formula; symmetry; system; experimental value; method; remark; result
orthorhombic WAg2O4; Pnnm, No. 58; Ag-site Zn (Zn_Ag) (site 3 of 4), 1 out of 16; -; r2SCAN; -; "lattice constant a 6.223 Å; lattice constant b 10.08 Å; lattice constant c 11.90 Å; mean distance from the doped site to its 2 nearest neighbours 1.993 Å; change in volume per atom -1.445 %"
trigonal InMgCa; P31m, No. 157; neutral Ar interstitial (Ar_i), calculated in a cell of 27 atoms; -; r2SCAN; -; density of states within about 0.4 eV of the Fermi level 0.464 states/eV per atom
Au5Ag6Sn; Immm; -; -; r2SCAN; -; density of states within about 0.4 eV of the Fermi level 0.272 states/eV per atom
TiMoAl4; I-4m2; neutral Mo vacancy, 48-atom cell; -; PBEsol; doubtful: it relaxed to a cell whose proportions differ from the given one's by over 8%; density of states within about 0.4 eV of the Fermi level 0.564 states/eV per atom
tetragonal Al4Cu3PdLa2; P-4m2, No. 115; neutral La-on-Pd antisite (La_Pd), 40-atom cell, chemical potentials of the pure elements; -; LDA; doubtful: it includes the strain energy of another functional's geometry; formation energy 2.00 eV
gamma-TeO2; P212121; -; volume 15.23 Å³/atom (diffraction); PBEsol; -; volume 15.1 Å³ per atom
tetragonal PbAu2Y2; P42/mnm, No. 136; (100) surface, 15.9 Å slab; -; r2SCAN; -; surface energy 1.20 J/m²
tetragonal Zn3CdO4; I-42m, No. 121; (100) surface, 7.0 Å slab; -; HSE06; -; surface energy 1.98 J/m²